DFT results

| compound | space group | case | functional | remark | result | measured |
|---|---|---|---|---|---|---|
| tetragonal Mg7La intermetallic | P4/mmm, #123 | - | SevenNet-l3i5 (machine-learned potential) | - | shear modulus (Hill average) 11.11 GPa; Young's modulus (Hill average) 30.14 GPa; elastic constant C11 56.25 GPa; elastic constant C12 19.58 GPa; elastic constant C13 32.88 GPa; elastic constant C33 35.25 GPa | - |
| osbornite (TiN) | - | (001) in-plane biaxial strain of +2%, no out-of-plane cell relaxation | GFN1-xTB (tight binding) | - | lowest optical phonon at the zone centre (negative if imaginary) 238.0 cm⁻¹ | - |
| Ga2TeS | R-3m | - | HSE06 hybrid DFT | - | calculated band gap 0.00 eV | - |
| WAg | Pm-3m | - | LDA+SOC | - | calculated band gap 0.00 eV | - |
| cubic CaY intermetallic | Pm-3m, #221 | - | DFT (PBE) | - | elastic constant C44 25.20 GPa; Poisson's ratio (Hill average) 0.303 | - |
| orthorhombic zinc indium aluminum oxide (ZnInAlO4) | Imma, #74 | - | HSE03 | - | calculated band gap 3.61 eV | - |
| Pb3Ge3WO12 | R3 | -1% biaxial strain in the (0001) plane | PET-OMat-S (machine-learned potential) | - | volume 17.9 Å³ per atom | - |
| rock-salt CdO | - | - | SevenNet-l3i5 (machine-learned potential) | - | shear modulus (Hill average) 41.89 GPa; Young's modulus (Hill average) 113.2 GPa; elastic constant C11 178.4 GPa; elastic constant C12 100.8 GPa; elastic constant C44 44.08 GPa; Poisson's ratio (Hill average) 0.351 | - |
| GeSi2N4 | R3m | at 4 GPa | r2SCAN meta-GGA | - | volume 8.7 Å³ per atom | - |
| hexagonal ThZn2 intermetallic | P6/mmm, #191 | applied [1-100]–[11-20] shear of +2.4% | DFT (PBEsol) | without LO-TO splitting | top optical phonon 203 cm⁻¹ | - |
| IrMoO4 | Cmmm | at 10 GPa | PET-OMat-S (machine-learned potential) | not the ground state | volume 11.0 Å³ per atom | - |
| hexagonal PdNi2 intermetallic | P63/mmc, #194 | - | DFT (PBE) | - | density of states within about 0.2 eV of the Fermi level 2.035 states/eV per atom; spin polarisation near the Fermi level -77.65 %; largest spin moment on one atom 0.792 μB | - |
| beta-Na3PS4 | - | +1.5% [111] uniaxial strain | PET-MAD-S 1.6+D3(BJ) (machine-learned potential) | - | energy relative to the unstrained cell 0.102 meV/atom; uniaxial stress, positive in tension 0.119 GPa | - |
| monoclinic palladium nickel germanide (PdNiGe2) | P21/c, #14 | -1.5% isotropic strain within the (001) plane | DFT (PBE) | - | volume 15.1 Å³ per atom | - |
| cubic ordered Ga0.25Al0.75N | P-43m, #215 | -1.6% isotropic strain within the (001) plane | DFT (PBEsol) | - | volume 10.5 Å³ per atom | - |
| rhombohedral cesium gallium niobium bromide (Cs4GaNbBr12) | R-3m, #166 | - | SevenNet-l3i5 (machine-learned potential) | - | shear modulus (Hill average) 3.10 GPa; Young's modulus (Hill average) 8.08 GPa; elastic constant C11 12.81 GPa; elastic constant C12 5.09 GPa; elastic constant C13 4.10 GPa; elastic constant C33 10.50 GPa | - |
| cubic RuCuAl intermetallic | F-43m, #216 | - | DFT-LDA | - | energy of formation 0.33 eV per atom | - |
| orthorhombic In2AlP2Sb | Imm2, #44 | -0.75% isotropic strain within the (100) plane | DFT (PBEsol) | - | volume 26.2 Å³ per atom | - |
| trigonal Sc2Ge2Te5 | P-3m1, #164 | - | rVV10 | - | mean electron mass 0.52 electron masses | - |
| rhombohedral Ag | R-3m, #166 | -1.5% [1-100] uniaxial strain | r2SCAN meta-GGA | - | calculated band gap 0.00 eV | unstrained Ag (Fm-3m): band gap 0 eV (a metal, no gap) |
| monoclinic hafnium titanium chromium nitride (Hf2TiCrN4) | P2/m, #10 | +1% isotropic strain within the (100) plane | DFT (PBE) | - | volume 10.6 Å³ per atom | - |
| tetragonal KBa4P3O | I4/mcm, #140 | - | revPBE+D3(BJ) | - | mean electron mass 0.79 electron masses | - |
| beta-MoSi2 | - | - | SevenNet-l3i5 (machine-learned potential) | without LO-TO splitting | top optical phonon 329 cm⁻¹ | MoSi2 (I4/mmm): highest zone-centre phonon 440 cm⁻¹ (Raman scattering) |
| Ti2Cl3I3 | Pm | +0.75% uniaxial strain along [010] | PBE+D3(BJ) | - | largest spin moment on one atom 0.104 μB; energy relative to the unstrained cell 0.196 meV/atom; uniaxial stress, positive in tension 0.430 GPa | - |
| orthorhombic ordered Cd0.25Zn0.75S0.5Te0.5 | Cmm2, #35 | -2% isotropic strain within the (010) plane | DFT (PBEsol) | - | energy relative to the unstrained cell 6.582 meV/atom; mean in-plane stress, positive in tension -2.021 GPa | - |
| wurtzite SiGe | P63mc | - | DFT (PBEsol) | - | lowest optical phonon at the zone centre (negative if imaginary) 66.32 cm⁻¹ | - |
| Ruddlesden–Popper K2NiF4 | - | - | vdW-DF-cx | not the ground state | largest spin moment on one atom 1.682 μB | ordered moment 2 μB (K2NiF4 type, for Ni) |
| rhombohedral scandium indium aluminum oxide (ScInAl2O6) | R32, #155 | R32 chemical order, 0% hetero-pairs | DFT (PBEsol) | - | calculated band gap 3.72 eV | - |
| half-Heusler TiPtGe | F-43m, #216 | - | DFT (PBEsol) | - | bulk modulus 168 GPa | - |
| B2 AlRu | Pm-3m | - | optB86b-vdW | - | volume 13.4 Å³ per atom | volume 13.39 Å³/atom (diffraction) |
| Si2CGe | P3m1 | -1.2% uniaxial strain along [0001] | DFT-LDA | - | calculated band gap 0.00 eV | - |
| CdSiN2 | P3m1 | - | DFT (PBE) | - | bulk modulus 134 GPa | - |